First-principles data

formula; symmetry; case; theory; remark; result; lab value
OsTeSe; Pmn21, no. 31; -; GGA-PBEsol; -; lowest optical phonon at the zone centre (negative if imaginary) 98.12 cm⁻¹; -
Cu2ScAlO4; R-3m; 1 + 1 superlattice; PET-MAD-S 1.6 (machine-learned potential); -; "shear modulus (Hill average) 64.60 GPa; Young's modulus (Hill average) 171.2 GPa; elastic constant C11 244.4 GPa; elastic constant C12 85.80 GPa; elastic constant C13 96.05 GPa; elastic constant C33 501.5 GPa"; -
Rb2NaAuO (rubidium sodium gold oxide); P4/mmm, no. 123; -; r²SCAN; -; volume 28.6 Å³/atom; -
intermetallic Ba2CuIn; Fm-3m, no. 225; -; GGA-PBEsol; without LO-TO splitting; top optical phonon 99 cm-1; -
ferroelectric LiNbO3; R3c; +1% biaxial strain in the (0001) plane, other dimensions held; r²SCAN+rVV10; -; computed smallest direct gap 4.040 eV; unstrained LiNbO3 (R3c): smallest direct gap = 4.12 eV (optical absorption)
MgCd2As2 (magnesium cadmium arsenide); P-3m1, no. 164; -; r²SCAN; -; hole mass (harmonic mean over directions) 0.374 m_e; -
SnCSi3; Cm, no. 8; -; TM; doubtful: it includes the strain energy of another functional's geometry; energy of formation 0.26 eV/atom; -
intermetallic HfPtPdCu; I-4m2, no. 119; +1.6% biaxial strain in the (001) plane; rMS-RPBEl; doubtful; energy relative to the unstrained cell 5.872 meV/atom; -